DFT-LDA predicts that orthorhombic AgHS (Aem2, no. 39) has a theoretical lowest direct bandgap of 2.037 eV. DSH predicts that C5H3ClN2O2 (P1) (at 4 GPa) has a theoretical lowest direct bandgap of 4.772 eV. DD-r2SCANH predicts that monoclinic magnesium tantalum oxide MgTa₂O₆ (C2/m, no. 12) has a theoretical lowest direct bandgap of 7.288 eV. Experiment gives MgTa2O6 (P42/mnm) an optical gap of 4.28 eV (at an unstated temperature, from the absorption edge in transmission, on a single crystal). HSE predicts that KNaNb2O6 (Pm) (-0.75% biaxial strain in the (001) plane) has a theoretical lowest direct bandgap of 4.054 eV. HSE06@PBE gives hexagonal KSrCO₃F (P6̄m2, no. 187) ((0001)-plane biaxial strain: -2%) a theoretical lowest direct bandgap of 6.023 eV. When unstrained KSrCO3F (P-6m2) is measured, the optical gap is 6.36 eV (single crystal, UV transmission cut-off wavelength). HSE06+D3(BJ) gives monoclinic InSiTe₂S (C2, no. 5) (at 1 GPa) a theoretical lowest direct bandgap of 1.484 eV. SG4 predicts that Tl2FBr (R-3m) (on the lattice of Cs2FBr) has a theoretical lowest direct bandgap of 2.636 eV. r²SCAN predicts that Sn3Ge3N8 (R-3m) has a theoretical lowest direct bandgap of 1.385 eV. CAM-B3LYP gives CdZnIn4O8 (F-43m) a theoretical lowest direct bandgap of 5.758 eV. vdW-DF3-opt2 gives rhombohedral CsIF₆ (R3̄, no. 148) ((101̄0)-plane biaxial strain: +2%) a theoretical lowest direct bandgap of 4.030 eV. HSE predicts that cubic As₄SiS₈ (F4̄3m, no. 216) (at 0.5 GPa) has a theoretical lowest direct bandgap of 2.362 eV. HSE predicts that monoclinic AuBO₂ (C2/m, no. 12) (with the lattice vectors of AgBO₂) has a theoretical lowest direct bandgap of 2.495 eV. PBE0 predicts that Al5N2PAs2 (R3m) (at 2 GPa) has a theoretical lowest direct bandgap of 0.608 eV. DD-r2SCANH predicts that delafossite LaCuO₂ (R3̄m, no. 166) (+2.4% biaxial (0001) strain at constant perpendicular cell length) has a theoretical lowest direct bandgap of 4.776 eV. HSE03 predicts that tetragonal indium gallium aluminum nitride InGaAl₂N₄ (I4̄2m, no. 121) ((001)-plane biaxial strain: -1.2%) has a theoretical lowest direct bandgap of 2.947 eV. HSE gives InAl2GaP2Sb2 (Pm) (on the lattice of InAl2GaAs2Sb2) a theoretical lowest direct bandgap of 0.693 eV. HSE predicts that cubic BAs (F-43m) (-0.8% uniaxial strain along [110]) has a theoretical lowest direct bandgap of 4.017 eV, a strain energy per atom of 0.927 meV atom⁻¹ and a uniaxial tensile stress (negative in compression) of -2.686 GPa. In experiments on unstrained BAs (F-43m), the smallest direct gap is 4.12 eV (298 K, ellipsometry). r²SCAN predicts that BeZnGe2As4 (I-42m) (remark: doubtful: the gap is so narrow that the bands may be crossed or inverted) has a theoretical lowest direct bandgap of 0.347 eV. B3LYP predicts that rhombohedral indium aluminum selenide InAlSe₃ (R3c, no. 161) (with the lattice vectors of InAlS₃) has a theoretical lowest direct bandgap of 2.810 eV. HSE06+D3 gives orthorhombic CBrN (Pmmn, no. 59) (at 6 GPa) a theoretical lowest direct bandgap of 6.179 eV. TASK gives Rb2CuAuC4 (Pmmm) a theoretical lowest direct bandgap of 2.608 eV. r²SCAN gives GeZr2O6 (Cm) (on the lattice of HfZr2O6) a theoretical lowest direct bandgap of 2.882 eV. HSE06+D3 gives SrCaI4 (P2/m) (+2% biaxial strain in the (100) plane) a theoretical lowest direct bandgap of 4.677 eV, a strain energy per atom of 3.059 meV atom⁻¹ and an average in-plane normal stress (+ tensile, − compressive) of 0.542 GPa. r2SCAN+D4 gives In2B3N5 (I-4m2) a theoretical lowest direct bandgap of 0.927 eV.